MnPtSeS3 in Cm, No. 8 was studied in DFT-LDA, where its largest spin moment on one atom equals 2.780 μB.

Within r2SCAN+rVV10, V2MoSe4Te2 in P3m1 is found to have a largest spin moment on one atom of 1.178 μB.

Within HSE06 hybrid DFT, SrMnBi2 in I-4m2, No. 119 (at p = 1.5 GPa) is found to have a largest spin moment on one atom of 4.297 μB. In the lab, SrMnBi2 (I4/mmm) at ambient pressure shows an ordered moment of 3.75 μB (single crystal, for Mn, 10 K, single-crystal neutron diffraction).

Sr2MnWO6 in P21/c, No. 14 (under biaxial strain of +2.4% in the (100) plane) was studied in DFT-LDA (remark: not the ground state), where its largest spin moment on one atom equals 4.370 μB. Measurements on unstrained Sr2MnWO6 (P21/c) find an ordered moment of 4.54 μB (for Mn, 2.4 K, neutron powder diffraction).

SrMnCl4 in P2/m, No. 10 (parallel magnetic moments) was studied in DD-r2SCANH, where its largest spin moment on one atom equals 4.636 μB.

Within revPBE0, MnPdPtO6 in P312, No. 149 is found to have a largest spin moment on one atom of 3.081 μB.

CrSCl in Pmmn was studied in rev-vdW-DF2, where its largest spin moment on one atom equals 2.884 μB, its magnetocrystalline anisotropy (positive for an easy axis) equals -0.008 meV/atom, its magnetocrystalline anisotropy per volume (positive for an easy axis) equals -0.067 MJ/m³ and its orbital moment of the most magnetic element equals -0.021 μB.

L12 MnPt3 (parallel magnetic moments) was studied in DFT (PBEsol), where its largest spin moment on one atom equals 3.692 μB, its density of states within about 0.4 eV of the Fermi level equals 0.835 states/eV per atom and its spin polarisation near the Fermi level equals 37.19 %. When MnPt3 (Pm-3m) is measured, the ordered moment is 3.6 μB (for Mn).

Within r2SCAN meta-GGA, MgMn3SeSTe2 in Cm is found to have a largest spin moment on one atom of 4.465 μB.

C12H11Cl3CoN6 in P-1 (at 1 GPa) was studied in rVV10, where its largest spin moment on one atom equals 2.337 μB.

GdCdAsO in P4/nmm, No. 129 was studied in r2SCAN meta-GGA, where its largest spin moment on one atom equals 6.753 μB.

Within r2SCAN+rVV10, cesium tetrafluoromanganate(II) (Cs2MnF4) in I4/mmm, No. 139 is found to have a largest spin moment on one atom of 4.374 μB.